DFT results

- 4H-indium mononitride (space group P63mc): DFT-HSE06 theoretical band-gap energy 0.60 eV; vs experimental value: InN (wurtzite, P63mc): band gap = 0.69 eV (0 K)
- SrCuSF (space group P4/nmm): DFT-r2SCAN theoretical band-gap energy 2.05 eV; vs experimental value: band gap = 3.1 eV
- MgIrSn2 (space group Cmcm): optB86b-vdW theoretical band-gap energy 0.00 eV
- Hg2CdSeS2 (space group Imm2): DFT-HSE06 theoretical band-gap energy 0.69 eV
- Hf5Ga2C3 (space group R-3m): DFT-r2SCAN theoretical band-gap energy 0.00 eV
- Fe5Si2Te2 (space group P42/m): DFT-r2SCAN theoretical band-gap energy 0.00 eV
- 1T-platinum disulphide: optB86b-vdW theoretical band-gap energy 0.29 eV; vs experimental value: band gap = 0.95 eV
- Co3Ga4 (space group Amm2), no spin: DFT-r2SCAN theoretical band-gap energy 0.00 eV
- Zn2Pt2W3MoS16 (space group Cmm2): G0W0 with spin-orbit coupling theoretical band-gap energy 2.13 eV
- Lu5Si3C (space group P63/mcm): DFT-r2SCAN theoretical band-gap energy 0.00 eV
- Al2PI2Br (space group I-42d): DFT-HSE06 theoretical band-gap energy 3.20 eV
- Ba2UO5 (space group Pnma): DFT-HSE06 theoretical band-gap energy 3.91 eV
- arsenious sulfide (space group Pmn21): G0W0 with spin-orbit coupling theoretical band-gap energy 3.22 eV; vs experimental value: As2S3 (monoclinic, P21/c): band gap = 2.5 eV
- tungsten monosulfide (space group R-3m): r2SCAN+D4 theoretical band-gap energy 0.00 eV
- Cu2ZnSnSe2S2 (space group Fmm2): DFT-HSE06 theoretical band-gap energy 0.84 eV
- aluminium antimonate (space group Pna21): DFT-HSE06 theoretical band-gap energy 3.96 eV
- MgHg4S5 (space group I-4m2): DFT-HSE06 theoretical band-gap energy 0.96 eV
- ZnGa6Ge2S14 (space group C2): DFT-HSE06 theoretical band-gap energy 2.84 eV
- SrSnN2 (space group R-3m): DFT-HSE06 theoretical band-gap energy 2.24 eV
- ZnSCl2 (space group C2): DFT-HSE06 theoretical band-gap energy 3.94 eV
- Ca4InBi (space group Pmc21): r2SCAN+rVV10 theoretical band-gap energy 0.00 eV
- NaBe6Br13 (space group R-3): DFT-HSE06 theoretical band-gap energy 4.33 eV
- GaAlW3O12 (space group P213): DFT-r2SCAN theoretical band-gap energy 5.06 eV
- LiZnGa3As4 (space group P-42m): DFT-HSE06 theoretical band-gap energy 1.09 eV